Al₂PAs (R3m) was studied in GFN1-xTB (tight binding) (remark: without LO-TO splitting), where its highest zone-center phonon equals 420 cm⁻¹. Within revPBE+D3(BJ), CdS (P6₃/mmc) (remark: doubtful: it includes the strain energy of another functional's geometry) is found to have a formation energy of -0.6 eV per atom. Experiment gives CdS (α, wurtzite, P63mc) a formation enthalpy of -34.5 kcal/mol (298 K). AgGaOS (Pmm2) (biaxially strained by -2.4% in the (010) plane) was studied in PW91, where its volume equals 18 Å³ per atom. SnWO5 (Pm) was studied in PBE, where its computed band gap equals 0.6 eV. Within GFN1-xTB (tight binding), C (R3̄m) (-3% biaxial strain parallel to (0001), zero out-of-plane strain) (remark: without LO-TO splitting) is found to have a highest zone-center phonon of 1704 cm⁻¹. In the lab, unstrained C (diamond, Fd-3m) shows a highest zone-centre phonon of 1332 cm⁻¹ (single crystal, Raman). Within PET-MAD-S 1.6+D3(BJ) (machine-learned potential), cubic BaTiO₃ is found to have a bulk modulus of 172 GPa. Experiment gives it a bulk modulus of 200 GPa (cubic perovskite). MgZnO2 (Cm) was studied in r2SCAN, where its volume equals 12 Å³ per atom. HfTa2NbC4 (R3m) was studied in rVV10, where its computed band gap equals 0.0 eV. TaNbAsP (Imm2) (biaxially strained by +1% in the (100) plane) was studied in PBEsol, where its volume equals 17 Å³ per atom. A two-dimensional structure of WS₂ (in-plane εxx = εyy = -2%) was studied in PBEsol, where its electron affinity equals 3.8 eV. Y₂Zr₂O₇ pyrochlore (-2.4% biaxial strain parallel to (001), zero out-of-plane strain) was studied in PBE0@PBE, where its computed band gap equals 5.2 eV. rock-salt ScN was studied in PW91 (remark: without LO-TO splitting), where its highest zone-center phonon equals 285 cm⁻¹. Measurements on ScN (Fm-3m) find a highest zone-centre phonon of 340.7 cm⁻¹ (film, spectroscopic ellipsometry). MgAs₂O₆ (P4₂/mnm) was studied in HSEsol, where its computed smallest direct gap equals 2.392 eV. Co₃Sn₂O₈ (P2₁/c) was studied in r2SCAN, where its computed gap between filled and empty bands at the mesh's k-points, which can be wider than the band gap (0 if under 0.1 eV) equals 0.00 eV. B2 CoGa (Pm-3m) (+1% biaxial strain in the (110) plane) was studied in PBE, where its density of states within about 0.2 eV of the Fermi level equals 0.640 states/eV per atom, its mean Fermi velocity equals 2.650 10⁵ m/s, its energy relative to the unstrained cell equals 2.142 meV/atom and its mean in-plane stress, positive in tension equals 3.006 GPa. Within revPBE, galena (PbS) (Fm3̄m) is found to have a volume of 28 Å³ per atom. In experiments on it, the volume is 25.98 Å³/atom (200 K, diffraction). Within optB86b-vdW, WMoN₂ (Pmm2) (biaxially strained by -3% in the (100) plane) (remark: doubtful: the k-mesh, or the interpolation on it, may be too coarse) is found to have a density of states within about 0.2 eV of the Fermi level of 0.517 states/eV per atom. Within PBE, Ni₃Cu₃Sn₂ (R3m) is found to have a density of states within about 0.2 eV of the Fermi level of 0.455 states/eV per atom. Sn₂SeTe (P4/mmm) (+2.25% biaxial strain parallel to (100), zero out-of-plane strain) was studied in r2SCAN, where its mean distance to the nearest neighbour equals 3.136 Å, its shortest distance from Sn to its first shell of neighbours equals 3.136 Å and its longest distance from Sn to its first shell of neighbours equals 3.178 Å. Within SCAN, FeB-type TiSi (Pnma) is found to have a density of states within about 0.2 eV of the Fermi level of 0.268 states/eV per atom. Sc4InN5 (C2/m) (-0.5% uniaxial strain along [010]) was studied in PET-MAD-S 1.6 (machine-learned potential), where its volume equals 12 Å³ per atom. Zr₂VRu₃Si₃ (Amm2) was studied in SevenNet-0 (machine-learned potential), where its formation energy equals -0.8 eV per atom. TiSn3S4Se4 (C2/m) (-2.4% uniaxial strain along [001]) was studied in r2SCAN, where its volume equals 24 Å³ per atom. ScInN2 (P4/mmm) (+2% uniaxial strain along [001]) was studied in PBE+D3(BJ)-ATM, where its lowest optical phonon at the zone centre (negative if imaginary) equals 149.8 cm⁻¹.